r2SCAN meta-GGA run on RbVF₃ (space group #221) finished: formation energy from the elements = -3.10 eV/atom
r2SCAN+rVV10 run on Si2B15O13S9 (space group P-1) finished: formation energy from the elements = -1.65 eV/atom
r2SCAN meta-GGA run on Ba₂AcBiO₆ (space group #225) finished: formation energy from the elements = -2.50 eV/atom
r2SCAN+rVV10 run on uranyl selenite (space group #11) finished: formation energy from the elements = -2.23 eV/atom; vs experiment: formation enthalpy = -2.251 eV/atom (298.15 K, National Bureau of Standards evaluation of thermochemical measurements)
r2SCAN meta-GGA run on Na5Ti2Sb4 (space group C2) finished: formation energy from the elements = -0.51 eV/atom
r2SCAN meta-GGA run on MgCr₃S₄ (space group #15) finished: formation energy from the elements = -1.03 eV/atom
r2SCAN+U+rVV10 run on Mn₂GeO₅ (space group #9) finished: formation energy from the elements = -1.92 eV/atom
GGA-PBE run on CsZnAlF6 (space group Imma) finished: formation energy from the elements = -3.02 eV/atom